First-principles data

trigonal Nb2C (space group P-3m1, #164), +2.4% (10-10) biaxial strain / LAK / volume 15 Å³ per atom
alpha-HgS, +1.6% (11-20) biaxial strain / PET-MAD-S 1.6+D3(BJ) (machine-learned potential) / volume 24 Å³ per atom [experimental value: unstrained HgS (P3221): volume 23.55 Å³/atom (diffraction)]
Sr2Ca2Pb2P2BiSb (space group Cm) / PET-OMAD-S (machine-learned potential) / volume 31 Å³ per atom
rhombohedral Zr2PdAl3 (space group R-3m, #166), +1.5% [1-100] uniaxial strain / EAM (force field) (remark: doubtful: it relaxed to a cell whose proportions differ from the given one's by over 8%) / volume 18 Å³ per atom
tetragonal Rh3PtAl4 (space group P4/mmm, #123) / HSE06 / volume 13 Å³ per atom
tetragonal Hf3Mn2Pd (space group P4/mmm, #123) / BLYP / volume 17 Å³ per atom
α-LiGaO2 / PBEsol / volume 9 Å³ per atom [experimental value: LiGaO2 (Pna21): volume 10.75 Å³/atom (diffraction)]
rhombohedral Ba3Bi2Se6 (space group R-3m, #166) / rVV10 / volume 33 Å³ per atom
ScGa2 (space group Cmcm) / r²SCAN / volume 18 Å³ per atom [experimental value: ScGa2 (Imma): volume 18.06 Å³/atom (diffraction)]
tetragonal Tl2CdZnF6 (space group P4/mmm, #123) / SCAN+rVV10 / volume 15 Å³ per atom
hexagonal MgCo6P4 (space group P-6m2, #187) / r²SCAN+rVV10 / volume 11 Å³ per atom [experimental value: volume 11.62 Å³/atom (diffraction)]
rhombohedral LiInSe2 (space group R-3m, #166) / PBEsol / volume 21 Å³ per atom
monoclinic Li2YBiTe4 (space group P2/m, #10) / PET-OMat-S (machine-learned potential) / volume 29 Å³ per atom
Heusler HfPd2In / optB88-vdW / volume 18 Å³ per atom
CdPdAu6 (space group I4/mmm), at 4 GPa / PET-OMat-S (machine-learned potential) / volume 17 Å³ per atom
Cd4Hg2STe5 (space group P3m1), -1% biaxial strain in the (0001) plane / Stillinger-Weber (force field) / volume 32 Å³ per atom